First-principles data

* MgGeP2 (space group I-42d), Li substituting for Mg, 1 in 8: SCAN net spin magnetic moment per cell 0.904 Bohr magnetons, maximum site-projected spin moment 0.071 Bohr magnetons
* cubic AgCdSb (space group #216), (110) surface, 4.6 Å thick layer: GGA-PBEsol WF 4.08 eV
* BiAsSeTe2 (space group R3m), sheet, 1 layer: HSE06@PBE computed electronic band gap 1.27 eV
* monoclinic Li2CO3 (space group #12): HSE06@PBE computed electronic band gap 6.58 eV; vs measured: Li2CO3 (C2/c): optical gap 7.5 eV (roughly, between 7.1 and 7.6 eV by the onset's assumed shape, at 295 K, by reflection electron energy loss spectroscopy)
* Mn3Ir (space group P63/mmc), (0001) surface, 6.0 Å film: GGA-PBE (remark: doubtful) WF 5.01 eV
* rhombohedral CdZnSeTe (space group #160), (11-20) surface, 4.3 Å thick layer: HSE06 IP 6.07 eV
* ordered Hf0.5Ti0.5O2, (100) slab, ~12 Å thick, indexed on the ordered crystal's axes, outermost O replaced by Te: HSEsol electron affinity 4.20 eV
* WMoN (space group P2/m): MACE-MPA-0 (machine-learned potential) atomic volume 11.9 Å3/atom